Computed values

When cooperite (platinum(II) sulfide) (+1% uniaxial strain along [001]) is calculated with SevenNet-0 (machine-learned potential), the atomic volume is 19 A^3/atom. Measurements on unstrained PtS (P42/mmc) find a volume of 18.36 Å³/atom (diffraction).
We ran PET-OMat-S+D3(BJ) (machine-learned potential) on half-Heusler LiCdP (F-43m) and found that its atomic volume is 18 A^3/atom.
We ran PBE on TiRh3 (#221) and found that its atomic volume is 14 A^3/atom. Measurements on it find a volume of 13.96 Å³/atom (diffraction).
When ordered Al0.25In0.75 (#139) is calculated with r2SCAN, the atomic volume is 24 A^3/atom.